DFT results

PET-OMat-S (machine-learned potential) run on strontium iodide (SrI2) (Pbca), Cl incorporated on the I sublattice (Cl_I) (3-fold site), 1 in every 16 substituted finished: substitution energy = -1.1 eV
r2SCAN run on Ca5Ir3O12 (P-62m), Li incorporated on the Ca sublattice (Li_Ca) (6-fold site), 1 in every 10 substituted finished: lattice constant a = 9.353 Å, lattice constant c = 3.185 Å, mean distance from the doped site to its 6 nearest neighbours = 2.412 Å, change in volume per atom = -0.689 %
r2SCAN+rVV10 run on Al2O9Sr3Ti (P-3m1), neutral Sr monovacancy (V_Sr) (site 2 of 2), 45-atom cell, chemical potentials of the pure elements (remark: doubtful: it includes the strain energy of another functional's geometry) finished: formation energy = 10.4 eV
PBEsol run on Al7NiTi4 (Immm), neutral Ti monovacancy (V_Ti) (next to 10 Al and 2 Ti), 36-atom simulation cell finished: density of states within about 0.4 eV of the Fermi level = 0.615 states/eV per atom
rSCAN run on Mg2ZnCdS3Se (Amm2) finished: hole mass (harmonic mean over directions) = 0.530 m_e, energy of mixing from Mg2Cd2S3Se and Mg2Zn2S3Se in the Amm2 structure = 23.35 meV/atom
PBEsol run on InScZr (P63/mmc) finished: elastic constant C44 = 50.13 GPa, Poisson's ratio (Hill average) = 0.283, longitudinal speed of sound in a polycrystal = 4.844 km/s, transverse speed of sound in a polycrystal = 2.664 km/s, elastic Debye temperature = 316.7 K
r2SCAN run on Mo2Sb3 (C2/m), Bi incorporated on the Sb sublattice (Bi_Sb) (site 3 of 3), 1 in every 18 substituted finished: substitution energy = 0.7 eV
HSE06 run on BaMg2Si2Sr (P4mm), neutral Mg-on-Ba antisite defect (Mg_Ba), 24-atom simulation cell finished: density of states within about 0.4 eV of the Fermi level = 0.080 states/eV per atom
MS1 run on Mg2Se3TeZn2 (Cm) (remark: doubtful: it includes the strain energy of another functional's geometry) finished: formation energy = -0.9 eV/atom
PBEsol run on YFeF6 (Fm-3m), (110) surface, 8.7 Å film finished: calculated band gap = 0.0 eV
TPSS run on F3Na (R-3m) finished: calculated band gap = 2.7 eV
PBEsol run on HfN4Nb2Zr (P3m1) finished: elastic constant C33 = 572.8 GPa, elastic constant C44 = 142.4 GPa, Poisson's ratio (Hill average) = 0.266, longitudinal speed of sound in a polycrystal = 7.375 km/s, transverse speed of sound in a polycrystal = 4.162 km/s, elastic Debye temperature = 620.0 K
HSE12s run on Co2Fe7Y3 (C2/m), Ir incorporated on the Co sublattice (Ir_Co), 1 in every 6 substituted finished: density of states within about 0.4 eV of the Fermi level = 0.454 states/eV per atom, spin polarisation near the Fermi level = -36.79 %, net spin moment of the cell = 57.87 μB, largest spin moment on one atom = 3.159 μB
HSE06 run on ScPtIn2 (C2/m) finished: density of states within about 0.4 eV of the Fermi level = 0.437 states/eV per atom
r2SCAN run on Ti10PdSb5 (C2), neutral Pd-on-Ti antisite (6-fold site), 32-atom cell finished: mean outward shift of the defect site's first shell of neighbours = 0.009 Å, largest shift of a host atom = 0.059 Å
r2SCAN run on Cd6SSe2Te3 (C222) finished: lattice constant a = 6.316 Å, lattice constant b = 18.94 Å, lattice constant c = 6.280 Å
PBEsol run on LiYMo3O8 (P3m1), neutral Mo vacancy, 26-atom cell, from the pure elements finished: formation energy = 4.3 eV
HSE06 run on Al4CoCu2 (C2/m), (100) slab, 12.5 Å thick film finished: work function = 4.2 eV
HSE06+BSE run on SnGe2 (I41/amd), (001) surface, 4.5 Å film, hydrogen-capped finished: binding energy of the lowest direct exciton = 0.776 eV, energy of the lowest bright exciton = 2.294 eV
r2SCANh run on aluminum tetraoxycarbide (Al4CO4) (Cmc21), Ge incorporated on the C sublattice (Ge_C), 1 in every 6 substituted finished: calculated widest gap near the Fermi level = 3.811 eV, calculated gap between filled and empty levels = 3.811 eV
r2SCAN+D3(BJ) run on CsSe3Te (P21/c), (001) slab, 13.1 Å thick film finished: electron affinity = 3.1 eV
HSEsol run on lutetium orthosilicate (Lu2SiO5) (P21/c), Na incorporated on the Lu sublattice (Na_Lu) (site 2 of 2), 1 in every 8 substituted finished: calculated widest gap near the Fermi level = 3.734 eV, calculated gap between filled and empty levels = 1.906 eV, net spin moment of the cell = 2 μB, largest spin moment on one atom = 0.517 μB [observed: undoped Lu2SiO5 (C2/c): optical gap 6.6 eV (8 K)]
r2SCAN run on CuAu-type copper indium sulfide, Cd incorporated on the In sublattice (Cd_In), 1 in every 8 substituted finished: lattice constant a = 3.930 Å, lattice constant c = 5.494 Å, mean distance from the doped site to its 4 nearest neighbours = 2.524 Å, change in volume per atom = -0.033 %
rev-vdW-DF2 run on Br4Pb6Se3Te (P1) (remark: doubtful: it includes the strain energy of another functional's geometry) finished: formation energy = -0.8 eV/atom